Within r²SCAN, TlInAl2Po4 (space group I422) is found to have a V/N of 33.6 Å³ per atom.
NiPt (space group P3m1, #156) was studied in PET-OMat-S (machine-learned potential), where its V/N equals 13.5 Å³ per atom.
Al$_3$CoRhRu (space group P3m1, #156) was studied in PBEsol, where its V/N equals 12.5 Å³ per atom.
Within PBEsol, AsBiLa$_4$SbTe (space group P$\bar{1}$, #2) is found to have a V/N of 32.4 Å³ per atom.
Within SevenNet-0 (machine-learned potential), Sc2In3 (space group P4/m) is found to have a V/N of 23.0 Å³ per atom.
Within r²SCAN, Cr5WOs2S8 (space group P1) is found to have a V/N of 14.2 Å³ per atom.
Within r²SCAN, GeO$_5$Sc$_2$ (space group C2/c, #15) is found to have a V/N of 12.7 Å³ per atom. Experiment gives it a volume of 12.69 Å³/atom (diffraction).
Al$_2$CuSc$_3$ (space group P4/mmm, #123) was studied in PBEsol, where its V/N equals 18.1 Å³ per atom.
CaLa$_2$ORhS$_5$ (space group P1, #1) was studied in r²SCAN, where its V/N equals 21.1 Å³ per atom.
Within PBEsol, B$_3$CHf$_4$ (space group Pm$\bar{3}$m, #221) is found to have a V/N of 13.3 Å³ per atom.
As$_2$GaIn$_5$N$_3$P (space group Cm, #8) was studied in PET-OMAD-S (machine-learned potential), where its V/N equals 20.1 Å³ per atom.
AlFe$_6$Ga$_3$Re$_6$ (space group Fmm2, #42) was studied in r²SCAN, where its V/N equals 13.5 Å³ per atom.